zirconium nickel silicide ZrNi2Si2 (I4/mmm), (110) in-plane biaxial strain of -1.5% | DFT (PBEsol) | volume per atom 13 Å³ per atom; vs measured: unstrained ZrNi2Si2 (I4/mmm): volume = 13.61 Å³/atom (diffraction)
silver copper thallium sulfide AgCuTl2S4 (I-42m), (001)-plane biaxial strain: +3.6%, cell clamped out of plane | DFT (r2SCAN) | energy relative to the unstrained structure 22.35 meV/atom | half-trace of the in-plane stress tensor (compression negative) 3.819 GPa
GeO4Zr (I41md) | hybrid DFT (HSE06) | computed E_gap 3.9 eV
LaW2Si2C (P4/mmm) | MS1 | DOS within ~0.4 eV of E_F 0.419 states/eV per atom